First-principles data

Crystal & Symmetry & System & Functional & Volume [Å³ per atom] & measured \\
\hline
CdIn & P63/mmc & - & r2SCAN+rVV10 & 25.6 & - \\
CrGa₅Mn₄Li₅Te₁₅ & Cm & - & r2SCAN & 30.3 & - \\
Nb₅ZrC₅ & C2/m & - & r2SCAN & 12.4 & - \\
pyrite-type MgTe₂ & Pa3̄ & - & r2SCAN & 29.6 & volume 28.89 Å³/atom (diffraction) \\
TaBa₂O₄ & P4/mmm & - & r2SCAN & 16.0 & - \\
Li2Si3O7 & Cmc21 & - & r2SCAN & 11.7 & Li2Si3O7 (Pbcm): volume 11.95 Å³/atom (298 K, diffraction) \\
Ga₂ZnP₂S & Cmc2₁ & - & r2SCAN & 20.1 & - \\
TaCuS₂ & R3m & - & r2SCAN & 16.2 & - \\
SrTl₂Sb₄Si₄O₂₀ & Pc & - & r2SCAN+rVV10 & 14.3 & - \\
InMg₆LiO₈ & Fm3̄m & - & r2SCANh & 9.6 & - \\
W₅Si₃Te₃Se₇S₆ & Pm & - & r2SCAN+rVV10 & 25.3 & - \\
PtInTaO6 & P42nm & - & r2SCAN & 11.8 & - \\
Nb₂PbO₆ & C2/c & - & r2SCAN & 13.2 & Nb2PbO6 (R3m): volume 13.62 Å³/atom (diffraction) \\
TlPa₂C & R3̄m & - & r2SCAN & 21.4 & - \\
NbSiO₃N & Ima2 & - & HSE06 & 10.2 & - \\
Sc₃AsSe & R3m & - & r2SCAN & 22.2 & - \\
CaRe4Si2 & Cmmm & - & r2SCAN & 16.9 & - \\
Sc4O3N & R-3m & no spin & r2SCAN & 11.1 & - \\
Al₄Cu & I4/mmm & - & r2SCAN & 14.8 & - \\
Ni₃DyCaP₃O & P4/nmm & - & r2SCAN & 14.4 & - \\
Ni3InGa2 & P-3m1 & - & r2SCAN & 13.2 & - \\
NaYAg3Sc3S8 & R-3m & - & r2SCAN & 20.0 & - \\
AlIn₃LiGeSb₃ & Cm & - & r2SCAN & 29.1 & - \\
Rb4Au3Cl & Im-3m & - & r2SCAN & 34.1 & - \\
Tc₂Sc & Fd3̄m & - & r2SCAN & 16.8 & - \\
BiAgP₂Se₆ & P312 & - & r2SCAN & 28.2 & BiAgP2Se6 (R-3): volume 25.30 Å³/atom (293 K, diffraction) \\
B₂CS & I4̄2d & - & r2SCAN & 8.8 & - \\
CuLiB₃N₃I₂ & P2 & - & r2SCAN+rVV10 & 17.5 & - \\
CoN & F4̄3m & - & r2SCAN & 9.6 & - \\
NbMn₃O₈ & C2/m & - & HSE06 & 10.1 & - \\
Lu₂Si₂O₇ & P4₁2₁2 & - & HSE06 & 11.8 & volume 11.70 Å³/atom (293 K, diffraction) \\
Nb₃BaS₆ & P6̄2m & - & r2SCAN & 23.2 & - \\